formula, symmetry, system, theory, remark, volume per atom [A^3/atom], experiment
WC-type MoN, P-6m2, -, PBEsol, -, 10, MoN (P63mc): volume 10.01 Å³/atom (diffraction)
Si5C, Imm2, at 3 GPa, GFN1-xTB (tight binding), -, 17, -
WNbGeC3, P3m1, -, r²SCAN+rVV10, -, 13, -
Ag4CuRh, Pmmm, -, HSE06, -, 16, -
Zr5ScRu2Pt4, I4mm, -, MACE-MPA-0 (machine-learned potential), -, 18, -
ZnIr3Y2, R-3m, -, AM05, -, 17, -
ordered AlP0.5As0.5, P3m1, +1.5% uniaxial strain along [0001], r2SCAN, -, 22, -
Au2MgO4, I4_1/a, -, PET-OMat-S (machine-learned potential), -, 12, -
1T-SnSe2, -, at 2 GPa, rVV10, -, 26, SnSe2 (P-3m1) at ambient pressure: volume 25.74 Å³/atom (diffraction)
ordered In0.4Al0.6As0.6Sb0.4, Imm2, -, PET-OMat-S (machine-learned potential), -, 28, -
ZrSnCl6, R-3, +1.6% uniaxial strain along [0001], HSE06, -, 29, -
AlBAs2, R3m, -3% uniaxial strain along [1-100], CAM-B3LYP, -, 18, -
PdCuSr2Cl8, Fmmm, -, HSE06, not the ground state, 26, -
PbSnSr2Br8, C2/m, -, r²SCAN+rVV10, -, 36, -
AgCo2Zr2, Immm, -0.75% biaxial strain in the (001) plane, EAM (force field), doubtful: it relaxed to a cell whose proportions differ from the given one's by over 8%, 17, -
P2S, P21/m, -, PET-MAD-S 1.6+D3(BJ) (machine-learned potential), -, 19, -
ordered ZrS0.5Se0.5Te, P3m1, -, LDA, -, 25, -
CsLiS2, Imm2, -, GAM, -, 38, -
BeLiAs, P4/nmm, -3% biaxial strain in the (100) plane, LDA, -, 13, unstrained BeLiAs (P4/nmm): volume 14.57 Å³/atom (diffraction)
Pt2Mo, Immm, -1% uniaxial strain along [010], MEAM (force field), -, 15, unstrained Pt2Mo (Immm): volume 15.06 Å³/atom (diffraction)
Mn3Cd5Se4Te4, R3m, -, r2SCAN, not the ground state, 31, -
WZrS2Se2, P3m1, +0.8% biaxial strain in the (0001) plane, GFN1-xTB (tight binding), doubtful: it relaxed to a cell whose proportions differ from the given one's by over 8%, 20, -
Bi2In3, P-3m1, -, r2SCAN, -, 33, -
IrAuS2, R-3m, -2% uniaxial strain along [0001], HSE06, -, 19, -
Fr6Se2IBr, P-6m2, -, HSE06, -, 61, -
AgAlS2, P3m1, -2.4% biaxial strain in the (11-20) plane, r2SCAN, -, 18, unstrained AgAlS2 (P3m1): volume 18.14 Å³/atom (diffraction)
InAl5P3Bi3, P3m1, -, r2SCAN, -, 27, -
CdBeSi2P4, I-4, -, HSE06, -, 19, -
SnSe2O6, P2_1/c, +2.4% biaxial strain in the (100) plane, HSE06, -, 16, -
GaCo4Y, F-43m, -3% uniaxial strain along [001], rMS-RPBEl, -, 14, -
Sb2Se2Te, R3m, -, HSE06+D3(BJ), -, 27, volume 28.79 Å³/atom (diffraction)
SnSi6C, Cm, -, HISS, -, 18, -